{"formula": "PbMnI4", "sg": "No. 166", "xc": "PBE+D3(BJ)", "unit-cell parameter a [Å]": 4.261, "lattice parameter c [Å]": 41.83}
{"formula": "YScInN3", "sg": "No. 12", "case": "germanium-for-indium substitution, 25% Ge doping", "xc": "r2SCAN", "unit-cell parameter a [Å]": 11.18, "lattice constant b [Å]": 3.357, "lattice parameter c [Å]": 9.062, "average of the 6 shortest interatomic distances from the doping site [Å]": 2.289, "ΔV/V (per-atom volumes) [%]": -0.604}
{"formula": "Ge3N4", "sg": "I-43d", "case": "C substituting for N, 1 in 16", "xc": "PBEsol", "unit-cell parameter a [Å]": 6.832, "average of the 3 shortest interatomic distances from the doping site [Å]": 1.900, "ΔV/V (per-atom volumes) [%]": 1.048}
{"formula": "Ta4CN2", "sg": "No. 139", "case": "oxygen-for-nitrogen substitution, 10% O doping", "xc": "r2SCAN", "unit-cell parameter a [Å]": 4.416, "lattice parameter c [Å]": 8.633, "average of the 6 shortest interatomic distances from the doping site [Å]": 2.271, "ΔV/V (per-atom volumes) [%]": 0.168}
{"formula": "ordered Sn0.75Ge0.25Te", "sg": "No. 8", "case": "arsenic-for-tellurium substitution (site 2 of 3), +1.2% (10-10) biaxial strain ({211} of the parent cubic lattice), 25% As-doped", "xc": "PBEsol", "unit-cell parameter a [Å]": 8.588, "lattice constant b [Å]": 8.865, "lattice parameter c [Å]": 6.087, "average of the 6 shortest interatomic distances from the doping site [Å]": 3.076, "ΔV/V (per-atom volumes) [%]": -5.062}
{"formula": "YF3", "sg": "Pm-3m", "case": "Hf substituting for Y, 1 in 8", "xc": "PBE", "unit-cell parameter a [Å]": 4.354, "average of the 6 shortest interatomic distances from the doping site [Å]": 2.091, "ΔV/V (per-atom volumes) [%]": -1.505}
{"formula": "Na3Ag2Cl5", "sg": "No. 12", "xc": "PBE", "unit-cell parameter a [Å]": 6.987, "lattice constant b [Å]": 4.034, "lattice parameter c [Å]": 16.26}
{"formula": "Ti2TaNbSi4", "sg": "No. 25", "xc": "PBE", "unit-cell parameter a [Å]": 3.570, "lattice constant b [Å]": 7.549, "lattice parameter c [Å]": 4.540, "calculated density [g/cc]": 6.541, "average nearest-neighbor distance ⟨d_NN⟩ [Å]": 2.585, "average distance between Nb and its 12 nearest neighbours [Å]": 2.815}
{"formula": "VNbS4", "case": "2D sheet", "xc": "PBE", "unit-cell parameter a [Å]": 3.324, "lattice constant b [Å]": 5.760, "average nearest-neighbor distance ⟨d_NN⟩ [Å]": 2.407, "vertical distance between the top and bottom atoms [Å]": 3.034, "average distance between V and its 6 nearest neighbours [Å]": 2.396}
{"formula": "InGaO3", "sg": "No. 8", "xc": "PBEsol", "unit-cell parameter a [Å]": 12.20, "lattice constant b [Å]": 3.177, "lattice parameter c [Å]": 6.423}
{"formula": "RuAl", "sg": "No. 166", "experiment": "RuAl (CsCl type (B2), Pm-3m): density 7.87 g/cm³ (theoretical density)", "xc": "PBEsol", "unit-cell parameter a [Å]": 4.210, "lattice parameter c [Å]": 5.152, "calculated density [g/cc]": 8.065, "average nearest-neighbor distance ⟨d_NN⟩ [Å]": 2.576, "average distance between Al and its 8 nearest neighbours [Å]": 2.578}
{"formula": "beta-TeO2", "experiment": "a = 5.464, b = 5.607, c = 12.035 Å (diffraction, on the paper's own axes), density 5.9 g/cm³ (tellurite)", "xc": "PBE+D3(BJ)", "unit-cell parameter a [Å]": 5.405, "lattice constant b [Å]": 5.709, "lattice parameter c [Å]": 11.82, "calculated density [g/cc]": 5.815, "average nearest-neighbor distance ⟨d_NN⟩ [Å]": 1.940, "mean layer spacing [Å]": 5.909}